Calculated properties

Formula; Space group; Method; Remark; Cell volume per atom [A^3/atom]; observed
yttrium tantalum bismuth oxide (Y2TaBiO8); #119; MACE-MPA-0 (machine-learned potential); -; 15.8; -
potassium oxide (K2O); #136; SevenNet-0+D3(BJ) (machine-learned potential); -; 25.6; K2O (Fm-3m): volume = 22.22 Å³/atom (diffraction)
Sc3NiGa3Ge2; P-62m; SevenNet-0 (machine-learned potential); -; 16.9; -
Ba-Mg-La compound Ba4Mg5La; #123; PBEsol; -; 37.1; -
Y5Ru2O12; C2/m; SevenNet-l3i5 (machine-learned potential); -; 13.4; -
rubidium bromide (RbBr); #160; MS0; -; 42.1; RbBr (Fm-3m): volume = 40.65 Å³/atom (diffraction)
Ti-Ta-Ru-Al compound TiTaRuAl5; #123; optB88-vdW; -; 15.6; -
ruthenium boride (RuB); #194; r2SCAN; -; 10.1; -
Ca2InGaN2; P4mm; PBEsol; -; 16.7; -
Ba3FeRuO8; R3m; CHGNet 0.3.0 (machine-learned potential); -; 17.2; -
Mg2NiS4; Cmmm; r2SCAN; -; 18.5; -
ordered TiIn0.8Ga0.2; #123; PET-OMat-S (machine-learned potential); -; 18.5; -
YIrGe; Pnma; MACE-MPA-0 (machine-learned potential); -; 19.0; -
Ho-Au-In compound HoAu2In; #225; r2SCAN; doubtful: the cell isn't fully relaxed; 21.2; volume = 20.27 Å³/atom (diffraction)
Cl2N2S3; #4; r2SCAN+D3(BJ); -; 21.2; -
YHf2Rh3; P4/mmm; r2SCAN; -; 18.2; -
Ba-Ag-Sn compound Ba2Ag2Sn; #15; PBEsol; -; 29.4; -
Ti-Nb-Sn compound Ti2NbSn; #40; PET-OMat-S (machine-learned potential); -; 18.4; -
OSb2Sr4; #107; TM; doubtful; 30.2; -
BaPb4S4Te; #44; PBEsol; -; 28.4; -
SSb2Se2; #166; r2SCAN+D3(BJ); -; 26.0; -
ordered Mg0.5Cd1.5Pt3Si; #160; SevenNet-0 (machine-learned potential); -; 16.8; -
Ti4Mo3; Cm; PBEsol; -; 15.7; -
Ti2As; Pnma; PET-MAD-S 1.6 (machine-learned potential); -; 16.0; -
Mg-Ir-Al compound Mg2Ir2Al; #71; r2SCAN; -; 16.8; -
BiSb5SeTe8; Cm; PET-MAD-S 1.6+D3(BJ) (machine-learned potential); -; 32.7; -
platinum boride (Pt2B); #70; r2SCAN; -; 13.1; -
barium indium germanide (Ba3In2Ge2); #71; PBEsol; -; 33.2; -
Mg2Ir3Sb; P-3m1; SevenNet-0 (machine-learned potential); -; 16.0; -
B3O15P3PbSr2; #5; MACE-MPA-0 (machine-learned potential); -; 12.1; -
ordered Cd0.8Zn0.2S; #82; Stillinger-Weber (force field); -; 23.8; -
V-Au-Ni compound VAuNi4; #216; PBEsol; -; 11.8; -